1. WCo2 in C2/m: WC density of states within about 0.2 eV of the Fermi level 1.098 states/eV per atom
2. Nb in Im-3m: LDA+SOC density of states within about 0.2 eV of the Fermi level 1.509 states/eV per atom, mean Fermi velocity 5.653 10⁵ m/s
3. Nb5Te4 in I4/m, (001) plane strained biaxially by +0.5%: r2SCAN volume 22.3 Å³ per atom [experimental value: unstrained Nb5Te4 (I4/m): volume 21.63 Å³/atom (diffraction)]
4. InPtAu6 in I4/mmm: PBEsol formation energy -0.10 eV per atom
5. alpha-Mg2C3: r2SCAN+rVV10 onset of strong absorption (10 per μm) 3.264 eV, reflectance at 589 nm 20.74 %, refractive index at 589 nm 2.673, extinction coefficient at 589 nm 0.000, refractive index at 193 nm 1.223, extinction coefficient at 193 nm 0.884
6. In2Te in Fmm2: r2SCAN density of states within about 0.2 eV of the Fermi level 0.286 states/eV per atom, mean Fermi velocity 6.974 10⁵ m/s
7. Nb2MoGe2 in P4/mbm: PBEsol volume 15.9 Å³ per atom
8. NiCN2 in P6_3/mmc: vdW-DF-cx (remark: not the ground state; doubtful) density of states within about 0.2 eV of the Fermi level 0.363 states/eV per atom
9. Ni7Ge in P-6m2, (0001) plane strained biaxially by +2.4%: rVV10 volume 11.7 Å³ per atom
10. SbInO3 in Pnma: sX-LDA calculated band gap 2.64 eV
11. PbCdSe2 in Pmmn: r2SCAN+rVV10 (remark: without LO-TO splitting) highest zone-center phonon frequency 203 cm⁻¹
12. Y2Zn2Cu in C2/m: r2SCAN volume 20.5 Å³ per atom
13. Zr4PtGa in I422: PET-OMAD-S (machine-learned potential) elastic constant C44 34.40 GPa, Poisson's ratio (Hill average) 0.427, longitudinal speed of sound in a polycrystal 3.963 km/s, transverse speed of sound in a polycrystal 1.417 km/s, elastic Debye temperature 177.8 K
14. Co2Ni2AgAl5 in P2/m: LAK density of states within about 0.2 eV of the Fermi level 0.448 states/eV per atom
15. LaIrAs in I41md, -4.5% uniaxial strain along [100]: LAK (remark: doubtful: the average over energy may be far from the value at the Fermi level itself, and can even change the other way) density of states within about 0.2 eV of the Fermi level 0.493 states/eV per atom
16. NiIr2Se4 in C2/m, -0.8% uniaxial strain parallel to [001]: r2SCAN volume 18.2 Å³ per atom
17. InTeBr in C2/m, lattice fixed to that of RhTeBr: rev-vdW-DF2 density of states within about 0.2 eV of the Fermi level 0.173 states/eV per atom
18. MgMn5Se6 in P-62m: r2SCAN (remark: doubtful: two programs disagree under PBEsol) formation energy -0.94 eV per atom
19. NaCl-type ZnS: BEEF-vdW density of states within about 0.2 eV of the Fermi level 0.234 states/eV per atom, mean Fermi velocity 3.090 10⁵ m/s
20. K3TaSeTe3 in Cm, ordered, space group Cm, 44% unlike pairs: PBEsol calculated band gap 1.33 eV
21. PtN2 in Pa-3, (001) plane strained biaxially by -0.8%: HSE06 calculated band gap 2.76 eV
22. MgCdS2 in P3m1, +1% biaxial strain in the (10-10) plane: MS1 hole mass (harmonic mean over directions) 0.605 m_e, energy relative to the unstrained cell 1.107 meV/atom, mean in-plane stress, positive in tension 0.873 GPa
23. BiAlCl6 in R-3: WC calculated band gap 3.08 eV
24. Li2SiS3 in Cmc2_1: HSE06 volume 19.5 Å³ per atom